With r²SCAN, we obtain for CdGa4P4Se in Cm, #8 a calculated band gap E_g of 1.67 eV.

Calculations on C7H6N2 in P21, #4 (P = 1 GPa) with r²SCAN+D3(BJ) yield a CBM effective mass of 2.62 m₀.

With r²SCAN, we obtain for Hf2V2SiGe in Cmcm a volume per atom of 16.1 Å³ per atom.

Calculations on LaOs2Zn2C in P4/mmm, #123 with HSE06 yield a volume per atom of 15.9 Å³ per atom.

With r²SCAN, we obtain for NaZr3O6 in Cm, #8 an average distance from the Na site to its 4 nearest neighbors of 2.283 Å.

With HSE06, we obtain for CdS in R3m a volume per atom of 25.5 Å³ per atom. When CdS (F-43m) is measured, the volume is 24.81 Å³/atom (diffraction).

Calculations on InTe in Fm-3m with AM05 yield a volume per atom of 29.8 Å³ per atom. As measured, InTe (Fm-3m) has a volume of 29.22 Å³/atom (diffraction).

Calculations on Ru2BC in P-6m2 with GGA-PBEsol yield a ΔE_f of 0.07 eV/atom.

With rev-vdW-DF2, we obtain for NbPt4S4Se6 in P3m1, #156 a volume per atom of 20.3 Å³ per atom.

With GGA-PBEsol, we obtain for TaRu4Ge3 in I4/mmm a calculated band gap E_g of 0.00 eV.

With r²SCAN, we obtain for Sc2AsSb in R-3m, #166 (ordered P2/m structure with 50% unlike-atom pairs) a mean density of states in a window of roughly ±0.4 eV centred on E_F of 0.166 states/eV per atom and an energy relative to the R-3m ordering of -0.002 meV atom⁻¹.

With WC, we obtain for SiSn in Fm-3m, #225 a mean density of states in a window of roughly ±0.2 eV centred on E_F of 0.535 states/eV per atom and a mean Fermi speed of 12.83 10⁵ m/s.

Calculations on Ir4Pt5 in I4/mmm, #139 with r²SCAN yield a mean density of states in a window of roughly ±0.2 eV centred on E_F of 1.412 states/eV per atom.

Calculations on Ca4Ir2RuPtN4 in Fmmm, #69 with GGA-PBEsol yield a mean density of states in a window of roughly ±0.4 eV centred on E_F of 0.354 states/eV per atom.

With GGA-PBEsol, we obtain for MnCu3Al2 in P4/mmm, #123 (constrained to the MnRu3Al2 lattice) a ⟨d_NN⟩ of 2.548 Å and an average Cu-site bond length (first coordination sphere) of 2.698 Å.

With PET-OMat-S (machine-learned potential), we obtain for W8Pt in I4/mmm, #139 (P = 12 GPa) a volume per atom of 15.5 Å³ per atom.